Computed values

According to PBE, tiemannite (HgSe) has a lattice constant a of 6.260 Å, a density of 7.568 g/cm³, a mean distance to the nearest neighbour of 2.711 Å, a shortest distance from Hg to its first shell of neighbours of 2.711 Å and a longest distance from Hg to its first shell of neighbours of 2.711 Å. Experimentally, it has a = 6.07 Å (zinc blende, 300 K) and a density of 8.25 g/cm³ (sphalerite).
At the r2SCAN0 level, Cs6AuCuO2 in P-6m2 shows a theoretical smallest direct gap of 3.361 eV.
According to PBE, a sheet of In3GaTe2Se2 has a hole mass (harmonic mean over directions) of 0.241 m_e.
According to PET-OMAD-S (machine-learned potential), InSb has a shear modulus (Hill average) of 23.45 GPa, a Young's modulus (Hill average) of 60.60 GPa, an elastic constant C11 of 69.50 GPa, an elastic constant C12 of 38.18 GPa, an elastic constant C44 of 30.73 GPa and a Poisson's ratio (Hill average) of 0.292. When it is measured, the shear modulus is 24.2 GPa (zincblende, isotropic polycrystal average), the Young's modulus is 61.9 GPa (zincblende, isotropic polycrystal average), the C11 is 69.18 GPa (zinc blende), the C12 is 37.35 GPa (zincblende, 298 K), the C44 is 31.11 GPa (zinc-blende) and the Poisson's ratio is 0.27 (sphalerite).
According to revPBE+D3(BJ), orthorhombic tridymite (SiO2) in C2221 (+1.5% uniaxial strain along [010]) has an electron effective mass of 0.82 m_e. Experimentally, SiO2 (amorphous) has an electron mass of 0.5 m_e (film, tunnelling effective mass, thermally grown thin oxide, Fowler-Nordheim tunnelling).
At the MEAM (force field) level, rock salt AlN (under biaxial strain of -3% in the (001) plane) shows a lowest optical phonon at the zone centre (negative if imaginary) of 178.7 cm⁻¹.
At the RPBE level, AlCu in P4/nmm shows a density of states within about 0.2 eV of the Fermi level of 0.261 states/eV per atom and a mean Fermi velocity of 8.736 10⁵ m/s.
At the HSE06@PBE level, HfGeSi2O8 in R3m shows a theoretical smallest direct gap of 5.676 eV.
At the GFN1-xTB (tight binding) level, a 2D form of ZrPtS2Se2 shows a theoretical smallest direct gap of 0.738 eV.
According to r2SCAN+rVV10, GaN in P63/mmc has a volume of 15.3 Å³/atom. Experiment gives GaN (P63mc) a volume of 11.52 Å³/atom (diffraction).
According to PBEsol, Hf2N2S in P6_3/mmc (under biaxial strain of -4.5% in the (0001) plane, other dimensions fixed) has a lowest optical phonon at the zone centre (negative if imaginary) of 65.60 cm⁻¹.
At the MACE-MPA-0 (machine-learned potential) level, W2GeSi3 in Cm (-1.2% biaxial strain in the (001) plane) shows an energy relative to the unstrained cell of 6.908 meV/atom and a mean in-plane stress, positive in tension of -6.745 GPa.
According to PBE, TaWC2 in P4/mmm has a density of states within about 0.2 eV of the Fermi level of 0.397 states/eV per atom and a mean Fermi velocity of 8.359 10⁵ m/s.
According to PBE, KRe2S6 in Fd-3m has a formation energy of -0.19 eV/atom.
At the r²SCAN level, Mo5B6 in Cmmm (under biaxial strain of -3% in the (001) plane) shows a density of states within about 0.4 eV of the Fermi level of 0.402 states/eV per atom.
At the PBE level, CaMgF4 in P4/mmm (under biaxial strain of +1% in the (100) plane) shows a volume of 12.3 Å³/atom.
According to EAM (force field), TaCoW2 in F-43m (under biaxial strain of +1% in the (001) plane) (remark: not the ground state) has a volume of 15.7 Å³/atom.
At the PET-OMat-S (machine-learned potential) level, ordered In0.5Al0.5P in P-6m2 shows a volume of 22.7 Å³/atom.
According to PBEsol, Sc2O3 in R-3 has a static dielectric constant of 18.8. As measured, Sc2O3 (bixbyite, Ia-3) has a static permittivity of 14.
At the PW91 level, Ag4AsF in R-3m (pressurized to 10 GPa) shows a density of states within about 0.2 eV of the Fermi level of 0.164 states/eV per atom.
According to PET-OMat-S (machine-learned potential), ordered Cd0.5Mg0.5S in P3m1 has a bulk modulus of 54 GPa.
At the HSE06@PBE level, GeSi7 in P-43m (-1.5% biaxial strain in the (001) plane) shows a theoretical smallest direct gap of 0.822 eV.
At the PBE level, Pb2HfTiO6 in P4/mmm shows a formation energy of -2.43 eV/atom.
At the PBE level, AlSn in P6_3/mmc (at the lattice parameters of GaSn) shows a mean distance to the nearest neighbour of 2.949 Å and a mean distance from the Al site to its 8 nearest neighbours of 2.954 Å.
According to vdW-DF2, SnPbGe2 in R3m has a density of states within about 0.2 eV of the Fermi level of 0.206 states/eV per atom and a mean Fermi velocity of 6.385 10⁵ m/s.
According to PBE, β-Ge3N4 in P6_3/m (under biaxial strain of -1% in the (0001) plane) has a lattice constant a of 8.076 Å, a lattice constant c of 3.139 Å, a density of 5.131 g/cm³, a mean distance to the nearest neighbour of 1.851 Å, a shortest distance from Ge to its first shell of neighbours of 1.846 Å and a longest distance from Ge to its first shell of neighbours of 1.860 Å. Experiment gives unstrained Ge3N4 (rhombohedral, R-3) a density of 5.25 g/cm³ (pycnometry). Experiment gives unstrained Ge3N4 (β, P63/m) a = 8.032, c = 3.078 Å.
At the GFN1-xTB (tight binding) level, HfTi3O8 in Cm (-1.5% biaxial strain in the (001) plane) (remark: doubtful) shows a hole mass (harmonic mean over directions) of 3.420 m_e.
At the PBE level, ordered PbS0.25Se0.75 in Pmm2 shows a theoretical band gap of 0.39 eV.
According to PBEsol, TiSiC2 in P3m1 (at 3 GPa) (remark: doubtful) has a hole mass (harmonic mean over directions) of 0.693 m_e.
According to r²SCAN, CaAl2ZrO6 in R32 has a volume of 9.8 Å³/atom.
At the PBE level, TaNbN in Cm (+1.6% biaxial strain in the (001) plane) shows a volume of 13.8 Å³/atom.
According to revPBE, ZrMoO5 in Pm (-1% biaxial strain in the (010) plane) (remark: doubtful: the k-points may have missed a band edge, or a crossing of bands) has an electron effective mass of 0.88 m_e.